Calculated properties

ZrTiAs2Br2, sheet / revPBE (remark: doubtful) / N(E) within ~0.2 eV of EF 0.384 states/eV per atom
Zn5Se2Te3 [C2/m] / DFT (PBEsol) / N(E) within ~0.2 eV of EF 0.390 states/eV per atom
ZnPbSe2 [R-3m], (0001)-plane biaxial strain: -3.6% / revPBE+D3(BJ) (remark: doubtful) / N(E) within ~0.2 eV of EF 0.072 states/eV per atom
Mo3NbTa [R3m] / DFT (PBE) / N(E) within ~0.2 eV of EF 0.530 states/eV per atom
simple cubic Sb, 1.5 GPa / r2SCAN meta-GGA / N(E) within ~0.2 eV of EF 0.463 states/eV per atom / average electron speed at the Fermi level 16.27 10⁵ m/s
Hg2AsCl [R3m] / RPBE / N(E) within ~0.2 eV of EF 0.120 states/eV per atom
Co [Fm-3m], (110)-plane biaxial strain: +1% / r2SCAN meta-GGA / N(E) within ~0.2 eV of EF 0.652 states/eV per atom / average electron speed at the Fermi level 5.499 10⁵ m/s / spin polarization near EF -61.95 % / maximum site-projected spin moment 1.996 Bohr magnetons; vs observed: Co (cubic close-packed (fcc), nanocrystalline, Fm-3m): ordered moment = 1.8 μB (film, 21.6 nm, for Co, 300 K, SQUID magnetometry)
AgIr [P-6m2] / RPBE / N(E) within ~0.2 eV of EF 1.217 states/eV per atom